First-principles data

Compound	Space group	Case	Method	Remark	Result	measured
alpha-aluminium oxide	-	-	r²SCAN	-	theoretical minimum direct band gap 7.138 eV	band gap = 9.0 eV (sapphire, 300 K)
hexagonal zinc(II) selenide	-	(0001) biaxial strain, ε = -0.75%	PET-MAD-S 1.6 (machine-learned potential)	-	total energy per atom referenced to zero strain 1.004 meV per atom; direction-averaged in-plane stress σip (positive for tension) -0.951 GPa	-
InBN2	No. 39	-	DFT-LDA	-	theoretical bandgap 1.02 eV	-
Ba2SnTiO6	No. 123	(001) biaxial strain, ε = +0.8%	r²SCAN	-	volume per atom 13.6 Å³/atom	-
ThCr2Si2-type BaRh2As2	No. 139	uniaxial strain ∥ [100]: -1%	GGA-PBEsol	-	volume per atom 20.8 Å³/atom	-
Mo6NiSe8	No. 148	-	MACE-MPA-0 (machine-learned potential)	without LO-TO splitting	highest phonon wavenumber at q = 0 (without LO–TO splitting) 279 1/cm	-
Pd	Fm-3m	-	revPBE	-	electronic DOS in a window of about ±0.2 eV centered on the Fermi energy 2.189 states/eV per atom; mean carrier speed at the Fermi energy 2.865 10⁵ m/s	-
ordered PbGe0.25Sn0.75	No. 3	-	WC	doubtful: it includes the strain energy of another functional's geometry	E_f 0.21 eV atom⁻¹	-
hafnium dioxide	No. 137	-	r²SCAN	-	volume per atom 10.9 Å³/atom	HfO2 (P21/c): volume = 11.53 Å³/atom (diffraction)
ilmenite-type SnMnO3	R-3	at 7.5 GPa	GGA-PBEsol	-	ΔV/V -4.421 %	-
Ga2Al2B3As7	No. 119	-	r2SCAN+rVV10	-	volume per atom 18.6 Å³/atom	-
TiNbSi4	No. 11	-	PET-MAD-S 1.6 (machine-learned potential)	-	B0 142 GPa	-
NaCl-type strontium monoselenide	-	-	HSE06@PBE	-	theoretical minimum direct band gap 3.791 eV	smallest direct gap = 4.47 eV (single crystal, optical spectra)
BaPbF2Br2	No. 166	-	GGA-PBE	doubtful	directionally averaged hole effective mass (harmonic mean) 2.662 m₀	-
ZrSi5C2Ge4	No. 8	-	PET-OMat-S (machine-learned potential)	-	VRH shear modulus G 38.50 GPa; polycrystalline Young's modulus (Hill) 100.8 GPa; polycrystalline Poisson's ratio ν (Hill average) 0.309; longitudinal wave velocity of the polycrystalline aggregate 5.845 km s⁻¹; transverse acoustic velocity vT in polycrystalline form 3.075 km s⁻¹; elastic Debye temperature θD 386.6 K	-
Ta3Li	Pm-3n	-	PET-OMat-S (machine-learned potential)	without LO-TO splitting	highest phonon wavenumber at q = 0 (without LO–TO splitting) 446 1/cm	-
ordered Sc0.5Al0.5N	No. 10	-	PET-OMAD-S (machine-learned potential)	-	E_f -1.65 eV atom⁻¹	-
BaCdBiF	P4/nmm	-	GW (G0W0@PBE)	-	theoretical bandgap 0.67 eV	-
MnMgSSe	-	freestanding sheet	HSE	not the ground state	highest spin moment of any atom 4.459 Bohr magnetons	-
hcp niobium metal	No. 194	-	GGA-PBE	-	volume per atom 18.6 Å³/atom	Nb (Im-3m): volume = 18.56 Å³/atom (diffraction)
TiGe	P63/mmc	-	GGA-PBEsol	-	volume per atom 21.2 Å³/atom	-
Pb2P2S7	C2	+1% uniaxial strain along [001], other dimensions held	HSE06@PBE	-	theoretical minimum direct band gap 2.780 eV	-
RePtS2Te2	No. 44	(100) biaxial strain, ε = +2%	GGA-PBEsol	-	electronic DOS in a window of about ±0.4 eV centered on the Fermi energy 0.473 states/eV per atom; total energy per atom referenced to zero strain 4.367 meV per atom; direction-averaged in-plane stress σip (positive for tension) 1.485 GPa	-
hcp Au	P63/mmc	-1.6% biaxial strain in the (11-20) plane	GGA-PBE	-	strain perpendicular to the (11-20) plane 2.603 %	-
trigonal elemental selenium	No. 154	(10-10) biaxial strain, ε = +1.6%	PBEsol+D3(BJ)	-	total energy per atom referenced to zero strain 3.492 meV per atom; direction-averaged in-plane stress σip (positive for tension) 1.590 GPa	-
Hf3Si3N8	No. 6	-	WC	-	volume per atom 13.4 Å³/atom	-
Sr2HfZrO6	No. 127	(001) biaxial strain, ε = +1.2%	GGA-PBE	-	total energy per atom referenced to zero strain 3.341 meV per atom; direction-averaged in-plane stress σip (positive for tension) 3.300 GPa	-
GeSnSSe	R3m	at 8 GPa	GGA-PBEsol	-	theoretical bandgap 0.00 eV	-
rutile NiF2	P42/mnm	-	GGA-PBEsol	doubtful	frequency of the lowest Γ-point optical mode (negative values denote imaginary frequencies) 99.31 1/cm	-
ordered Sn0.25Ge0.75	No. 156	(11-20)-plane biaxial strain: +1.5%, cell clamped out of plane	revPBE+D3(BJ)	-	electronic DOS in a window of about ±0.2 eV centered on the Fermi energy 0.073 states/eV per atom	-
Ba3HfSn2O9	No. 123	uniaxial strain ∥ [110]: -1%	GGA-PBEsol	-	effective mass of electrons 0.25 m₀	-
CaHgSnSe3	No. 174	-	DFT-LDA	doubtful: the gap is so narrow that the bands may be inverted	effective mass of electrons 1.17 m₀	-